## Co4NiAl5(110) surface (space group P4/mmm), film thickness 4.0 Å
HSEsol results
electronic DOS in a window of about ±0.2 eV centered on the Fermi energy: 0.430 states/eV per atom

## Ni2AgSi (space group P4/mmm)
rev-vdW-DF2 results
electronic DOS in a window of about ±0.2 eV centered on the Fermi energy: 0.384 states/eV per atom
average Fermi velocity: 5.578 10⁵ m/s

## TaMnIrRh (space group I-4m2), neutral Rh-on-Ir antisite, 32-atom cell
HSE06 results
electronic DOS in a window of about ±0.4 eV centered on the Fermi energy: 0.422 states/eV per atom
total spin magnetic moment of the cell: 0.000 μ_B
maximum local spin moment: 4.177 μ_B

## K2PtCl6-type Rb2HfCl6(111) surface, film thickness 11.7 Å
HSE06 results
ionization energy: 7.88 eV

## PdSnS (space group Pca21), (010) surface, 18.3 Å film
PBEsol results
average nearest-neighbor distance ⟨dNN⟩: 2.449 Å
separation of the film's two opposite outermost atomic planes: 16.13 Å
shortest interatomic distance: 2.334 Å

## low cristobalite (SiO2), (001)-oriented surface, film thickness 10.6 Å
SCAN results
calculated minimum vertical band gap: 4.304 eV
measured: bulk SiO2 (P42/mnm): optical gap = 8.75 eV (single crystal, 290 K, optical absorption threshold)

## fluorite NpO2, yttrium replacing neptunium (YNp), 1/8 substitution
TM results
total spin magnetic moment of the cell: 20 μ_B
maximum local spin moment: 2.927 μ_B

## SrCl4 (space group P-1), I substituting for Cl (site 3 of 4), 1 in 24
TM results
remark: doubtful: it includes the strain energy of another functional's geometry
ΔE_sub: -0.35 eV

## CuAuSn(100) surface (space group I4/mmm), film thickness 4.1 Å
HSE06 results
E_vac − EF: 4.28 eV

## SrNiCu2Ga4(10-10) surface (space group R-3m), film thickness 4.7 Å
r2SCAN results
E_vac − EF: 3.76 eV

## Pu4BiSb3 (space group Pm-3m)
PBEsol results
ρ: 10.84 g/cc
average nearest-neighbor distance ⟨dNN⟩: 3.097 Å
lattice parameter along the a axis: 6.194 Å
mean Bi–neighbor distance (6 nearest neighbors): 3.097 Å
mean Sb–neighbor distance (6 nearest neighbors): 3.097 Å

## Hf2NbC3 (space group P-3m1), tantalum replacing hafnium (TaHf), 1/8 substitution
r²SCAN+rVV10 results
electronic DOS in a window of about ±0.4 eV centered on the Fermi energy: 0.236 states/eV per atom

## GeSi8C (space group R3m)
PBEsol results
electronic DOS in a window of about ±0.4 eV centered on the Fermi energy: 0.091 states/eV per atom

## KCaAs (space group P4/nmm), neutral arsenic vacancy (VAs), 24 atoms/cell
TASK results
remark: doubtful
calculated width of the largest electronic gap close to EF: 0.721 eV

## Mg6NiO8 (space group Fm-3m), neutral interstitial magnesium (Mg_{i}), 30 atoms/cell
PBEsol+DMFT results
maximum long-time d-shell magnetic moment in the paramagnetic phase: 1.017 μ_B
highest instantaneous on-site magnetic moment of the d electrons: 1.346 μ_B

## Au4InSb (space group P2/c), neutral indium on the antimony site (InSb), 24-atom supercell, referenced to the pure elements
r2SCAN results
formation energy E_f: -0.71 eV

## Cu2ZnSnSe4 (space group I-42m), manganese replacing copper (MnCu), 1/8 substitution
r2SCAN results
lattice parameter along the a axis: 5.740 Å
c-axis lattice parameter: 11.45 Å
average distance from the impurity site to the 4 nearest atoms: 2.522 Å
relative change in mean atomic volume: 1.989 %

## Mg4Hf4Sb3As (space group Amm2)
r²SCAN+rVV10 results
electronic DOS in a window of about ±0.4 eV centered on the Fermi energy: 0.416 states/eV per atom

## La4Pt3Ni (space group Pmm2)
PBEsol results
electronic DOS in a window of about ±0.4 eV centered on the Fermi energy: 0.736 states/eV per atom

## RhAsP(001) surface (space group P2_1/c), film thickness 5.5 Å
r2SCAN results
average nearest-neighbor distance ⟨dNN⟩: 2.267 Å
separation of the film's two opposite outermost atomic planes: 3.559 Å
shortest interatomic distance: 2.218 Å

## Mn8N (space group Fm-3m)
r2SCAN results
remark: doubtful
net spin moment: 0.30 μ_B/atom

## In6Ga4As5P3Sb2 (space group Cm)
LDA results
remark: doubtful: it includes the strain energy of another functional's geometry
ΔE_mix vs. R3m In3Ga2P4Sb and R3m In3Ga2As4Sb: 4.629 meV atom⁻¹

## HfTiBr5I (space group Cm)
rVV10 results
net spin moment: 0.10 μ_B/atom

## Y2RuNi (space group Fm-3m)
r2SCAN results
electronic DOS in a window of about ±0.4 eV centered on the Fermi energy: 0.521 states/eV per atom

## Mn2Ga5(100) surface (space group P4/mbm), film thickness 13.0 Å
PBEsol results
calculated VBM–CBM gap: 0.00 eV

## La3Pd4Ga4 (space group Immm)
PET-MAD-S 1.6 (machine-learned potential) results
remark: doubtful: it relaxed to a cell whose proportions differ from the given one's by over 8%
Voigt–Reuss–Hill shear modulus: 14.58 GPa
isotropic Young's modulus in the Voigt–Reuss–Hill (VRH) scheme: 41.16 GPa
Poisson's ratio (Voigt–Reuss–Hill average): 0.412
speed of sound (longitudinal, polycrystalline): 3.521 km/s
shear sound speed (polycrystalline): 1.364 km/s
Debye temperature from elastic wave velocities: 165.3 K

## Mn4Al3, (001) thin film, approximately 10 Å thick, {100} in cubic notation, with gallium replacing the outermost aluminum
LDA results
calculated VBM–CBM gap: 0.00 eV

## HfTiAsP (space group P-3m1)
HSE06 results
electronic DOS in a window of about ±0.2 eV centered on the Fermi energy: 0.210 states/eV per atom

## Mo5Ag2 (space group I4/mmm), neutral silver vacancy (VAg), 35 atoms/cell
r2SCAN results
electronic DOS in a window of about ±0.4 eV centered on the Fermi energy: 0.685 states/eV per atom

## VCoNi2Si5 (space group Imm2), (010) surface, 3.8 Å film
HSE06 results
electron affinity (EA): 4.35 eV

## PuRu(110) surface (space group Pm-3m), film thickness 4.7 Å
PBEsol results
remark: doubtful
average nearest-neighbor distance ⟨dNN⟩: 2.703 Å
separation of the film's two opposite outermost atomic planes: 2.572 Å
shortest interatomic distance: 2.703 Å

## La2Cu2O5 (space group P4_2/m), hafnium replacing lanthanum (HfLa), 1/8 substitution
MS1 results
remark: doubtful: it includes the strain energy of another functional's geometry
ΔE_sub: 0.23 eV